Computed values

Crystal & Space group & Case & Theory & Result & experiment \\
\hline
trigonal KBa$_{2}$Pt$_{8}$ & P3m1 & - & r²SCAN & net moment 0.0 μB per atom & - \\
tetragonal Bi$_{2}$Sn$_{2}$O$_{7}$ (bismuth stannate) & P4$_{1}$2$_{1}$2 & - & r²SCAN & density 8.37 g/cm³; energy above competing phases 14 meV/atom; cohesive energy 4.44 eV/atom & - \\
cubic Mg$_{21}$Ti$_{6}$O$_{26}$ & Fm-3m & - & r²SCAN & bulk modulus 175 GPa & - \\
tetragonal Co$_{4}$Ni$_{15}$Zn & P4/mmm & - & r²SCAN & net moment 0.9 μB per atom & - \\
orthorhombic Er$_{2}$Pt$_{9}$Ga$_{3}$ & Cmcm & (110) surface & r²SCAN & surface energy 1.4 J/m² & - \\
rhombohedral Ba$_{2}$Mg$_{2}$As$_{2}$S & R-3m & - & r²SCAN+rVV10 & volume 28 Å³ per atom & - \\
orthorhombic Cs$_{2}$HfO$_{3}$ & Cmce & - & r²SCAN+rVV10 & computed least direct gap 4.07 eV & - \\
monoclinic Mn$_{2}$GeSi & P2$_{1}$ & - & r²SCAN & net moment 1.1 μB per atom & MnSi0.5Ge0.5 (alloy, B20 cubic chiral, P213): saturation moment per atom = 0.5 μB (high-field magnetization) \\
orthorhombic Rb$_{3}$InSb$_{2}$ & Ibam & - & r²SCAN & shear modulus 7 GPa; Young's modulus 18 GPa & - \\
orthorhombic AgAl$_{3}$AsPS$_{2}$ & Pmc2$_{1}$ & carriers: holes & HSE06 with spin-orbit coupling where it matters, averaged at 300 K, over all directions & mean hole mass in HSE06 0.51 mₑ & - \\
orthorhombic KTiON & Pca2$_{1}$ & - & GW (G0W0@r²SCAN) & computed band gap 4.3 eV & - \\
SnO2 & Pbcn & (112) surface & r²SCAN & surface energy 1.5 J/m² & - \\
tetragonal Ca$_{2}$Mg$_{2}$ThGe$_{3}$O$_{12}$ & I4$_{1}$/acd & Va$_{O}$ center & r²SCAN, against HSE06's band edges & defect's donor level, below the conduction-band bottom 2.54 eV; defect's deepest level, from the nearer band edge 2.54 eV & - \\
monoclinic LuSiO$_{2}$N & C2/c & - & r²SCAN & net moment 0.0 μB per atom & - \\
rhombohedral Ra$_{4}$Te$_{3}$ & R-3m & - & r²SCAN & net moment 0.0 μB per atom & - \\
cubic Ba$_{2}$BiInO$_{6}$ & Fm-3m & - & r²SCANh & volume 15 Å³ per atom & - \\
tetragonal Ta$_{4}$BeSi$_{3}$As$_{4}$ & P-42m & - & r²SCAN, at 300 K with vibrations & volume at 300 K with vibrations by r2SCAN 15.90 Å³ per atom & - \\
orthorhombic Ba$_{3}$Pt$_{7}$Au$_{8}$ & Cmmm & neutral Va$_{Pt}$ center, platinum-rich environment & r²SCAN & defect formation energy 1.1 eV & - \\
BAs & P63mc & - & HSE06+D3 & net moment 0.0 μB per atom & - \\
rhombohedral Ge$_{3}$P$_{2}$Se$_{3}$ & R3m & (20-25) surface & r²SCAN+D4 & surface energy 0.3 J/m² & - \\
triclinic TaTe$_{2}$ (tantalum ditelluride) & P-1 & - & r²SCAN+D4 & volume 28 Å³ per atom & TaTe2 (C2/m): volume = 26.32 Å³/atom (diffraction) \\
Ba7SrTi8O24 & I4mm & - & G0W0@r²SCAN & computed band gap by G0W0 3.53 eV & - \\
tetragonal MgAs$_{2}$O$_{6}$ & P4$_{2}$/mnm & - & r²SCAN+rVV10 & density 5.35 g/cm³; energy above competing phases 106 meV/atom; cohesive energy 4.52 eV/atom & - \\
triclinic SrLa$_{11}$Mo$_{11}$TcN$_{36}$ & P1 & - & HSEsol & net moment 0.0 μB per atom & - \\